La<sub>3</sub>Zn<sub>2</sub>Sn<sub>2</sub> (space group Immm), (010) surface, 9.0 Å slab
functional: r²SCAN+SOC
DOS within ~0.2 eV of E<sub>F</sub>: 0.913 states/eV per atom

Zr<sub>3</sub>Ge<sub>2</sub>SiN<sub>8</sub> (space group Imm2), neutral Ge-site vacancy, 28-site supercell
functional: r2SCAN meta-GGA
remark: doubtful: the cell, or its vacuum, may be too small for this result
mean radial displacement of the defect's first coordination shell (positive outward): 0.542 Å
maximum host-atom displacement Δr<sub>max</sub>: 0.751 Å

Zr<sub>2</sub>TiSe<sub>6</sub> (space group P-3m1)
functional: rVV10
DOS within ~0.4 eV of E<sub>F</sub>: 0.276 states/eV per atom

Ge<sub>3</sub>C<sub>4</sub> (space group Cm), substitutional P on the Ge site (site 4 of 6), site fraction 1/18
functional: HSE12s
DOS within ~0.4 eV of E<sub>F</sub>: 0.125 states/eV per atom

NiPSe3 (space group R-3)
functional: rev-vdW-DF2
remark: not the ground state
DOS within ~0.2 eV of E<sub>F</sub>: 0.708 states/eV per atom
spin polarisation of the electronic states near the Fermi level: 7.19 %
maximum spin magnetic moment on a single atom: 0.519 μB

Cs<sub>2</sub>PdAuO<sub>4</sub> (space group Amm2)
functional: r2SCAN meta-GGA
lattice parameter a: 5.999 Å
cell length b: 5.194 Å
lattice parameter c: 12.52 Å

Ru<sub>2</sub>Cu<sub>7</sub>Al<sub>3</sub> (space group P3m1)
functional: DFT (PBEsol)
DOS within ~0.4 eV of E<sub>F</sub>: 0.489 states/eV per atom

Sc<sub>2</sub>CrH<sub>6</sub> (space group Fm-3m), (111) surface, 15.0 Å slab
functional: r²SCAN+rVV10
electron affinity χ: 2.30 eV

MgRhSb (space group F-43m), substitutional In on the Mg site, site fraction 1/8
functional: r²SCAN+D3(BJ)
DOS within ~0.4 eV of E<sub>F</sub>: 0.543 states/eV per atom

ZrGaSe (space group P4/nmm), substitutional I on the Se site, site fraction 1/8
functional: PET-OMat-S (machine-learned potential)
energy of substitution: 1.53 eV

Mg<sub>4</sub>Ta<sub>3</sub>TiN<sub>8</sub> (space group R-3m), substitutional O on the N site (next to 3 Mg, 2 Ta and 1 Ti), site fraction 1/16
functional: r²SCAN+D3(BJ)
DOS within ~0.4 eV of E<sub>F</sub>: 0.276 states/eV per atom

MgYRh<sub>4</sub>Sb<sub>2</sub> (space group R-3m)
functional: MACE-MPA-0 (machine-learned potential)
formation energy from the elements: -0.66 eV/atom

D03 Fe<sub>3</sub>Ga
functional: TM
DOS within ~0.4 eV of E<sub>F</sub>: 0.923 states/eV per atom
spin polarisation of the electronic states near the Fermi level: -36.57 %
maximum spin magnetic moment on a single atom: 2.335 μB
lab value: ordered moment 2.5 μB (for Fe)

CV<sub>2</sub> (space group P-3m1), substitutional O on the C site, site fraction 1/9
functional: HISS
DOS within ~0.4 eV of E<sub>F</sub>: 0.387 states/eV per atom

ordered K<sub>0.5</sub>Li<sub>0.5</sub>Br (space group Cmcm), (010) surface, 21.7 Å slab
functional: DFT (PBEsol)
electron affinity χ: 2.56 eV

LaGaTeSe (space group Pm)
functional: r2SCAN meta-GGA
Hill-averaged shear modulus G<sub>H</sub>: 31.75 GPa
E<sub>VRH</sub>: 79.05 GPa
isotropic Poisson ratio (VRH): 0.245
polycrystalline P-wave velocity: 3.873 km/s
aggregate shear-wave velocity V<sub>S</sub>: 2.251 km/s
Θ<sub>D</sub> (elastic): 246.3 K